First-principles data

Task: estimate the MACE-MPA-0 (machine-learned potential) result for intermetallic Hf₃AuCu₂Zn₃ (P-62m) (remark: doubtful: it relaxed to a cell whose proportions differ from the given one's by over 8%).
Answer: ΔEf -0.26 eV/atom

Q: What does r2SCAN+SOC give for Pd5Sn (R32)?
A: The ΔEf is -0.34 eV/atom.

Q: What does MACE-MPA-0 (machine-learned potential) give for intermetallic Pd₃Au (I4/mmm)?
A: The ΔEf is -0.05 eV/atom.

Task: estimate the HSE result for the calcium cobalt nickel oxide Ca₄CoNiO₆ (C2/m) (remark: doubtful: it includes the strain energy of another functional's geometry).
Answer: ΔEf -2.46 eV/atom

Task: estimate the GGA-PBEsol result for intermetallic Y₆MnSn₂ (P-62m).
Answer: ΔEf -0.41 eV/atom

Q: What does r2SCAN+SOC give for the indium sulfide In₅S₇ (C2/m) (remark: doubtful: it includes the strain energy of another functional's geometry)?
A: The ΔEf is -0.69 eV/atom.

Q: What does LDA give for the hafnium zirconium selenide Hf₂Zr₃Se₁₀ (C2/m) (remark: doubtful: it includes the strain energy of another functional's geometry)?
A: The ΔEf is -1.33 eV/atom.

Task: estimate the HSE result for the vanadium manganese bromide V₂MnBr₆ (C2/m) (remark: not the ground state; doubtful: it includes the strain energy of another functional's geometry).
Answer: ΔEf -1.52 eV/atom

Task: estimate the PET-OMat-S+D3(BJ) (machine-learned potential) result for Hf₂Pt₃S₇Se₃ (Cm).
Answer: ΔEf -0.83 eV/atom

Q: What does optB88-vdW give for BaSn2Te3 (P-3m1) (remark: doubtful: it includes the strain energy of another functional's geometry)?
A: The ΔEf is -0.77 eV/atom.

Task: estimate the LDA result for the magnesium mercury oxide Mg₅HgO₆ (C2/m) (remark: doubtful: it includes the strain energy of another functional's geometry).
Answer: ΔEf -2.65 eV/atom

Task: estimate the GGA-PBEsol result for In₅Al₂NP₆ (Cm).
Answer: ΔEf -0.24 eV/atom

Task: estimate the HSE result for Gd₂Te₃ (gadolinium(III) telluride) (Pnma) (remark: doubtful: it includes the strain energy of another functional's geometry).
Answer: ΔEf -1.61 eV/atom

Task: estimate the PET-OMAD-S (machine-learned potential) result for intermetallic LaCdIn₂Al₄ (P4/mmm).
Answer: ΔEf -0.03 eV/atom

Q: What does SevenNet-0 (machine-learned potential) give for Zn₂PBr (I-42d)?
A: The ΔEf is -0.49 eV/atom.

Q: What does PET-OMat-S (machine-learned potential) give for Ba₄Ru₄As₃P (I4mm)?
A: The ΔEf is -0.69 eV/atom.

Q: What does r²SCAN give for the cesium manganese iodide Cs₂MnI₆ (Fm-3m)?
A: The ΔEf is -1.24 eV/atom.

Task: estimate the HSE result for intermetallic Ti₈Ta (I4/mmm) (remark: doubtful: it includes the strain energy of another functional's geometry).
Answer: ΔEf 0.10 eV/atom

Task: estimate the MACE-MPA-0+D3(BJ) (machine-learned potential) result for Lu₆TeO₁₂ (R-3).
Answer: ΔEf -3.47 eV/atom

Task: estimate the r²SCAN result for In6GaN7 (I-4m2).
Answer: ΔEf -0.14 eV/atom

Task: estimate the WC result for intermetallic Pd₂In₃ (P-3m1) (remark: doubtful: it includes the strain energy of another functional's geometry).
Answer: ΔEf -0.48 eV/atom
Experimentally, Pd2In3 (P-3m1) has a formation enthalpy of -276.2 kJ/mol (powder, 320 K, liquid-tin solution calorimetry).

Task: estimate the AM05 result for MgCd₄S₃Te₂ (I-4m2) (remark: doubtful: it includes the strain energy of another functional's geometry).
Answer: ΔEf -0.56 eV/atom

Q: What does GGA-PBEsol give for alpha-GaBr2 (Pnna)?
A: The ΔEf is -0.88 eV/atom.

Q: What does GGA-PBEsol give for intermetallic Ir₅RhPt₂Al₈ (Fmmm)?
A: The ΔEf is -0.94 eV/atom.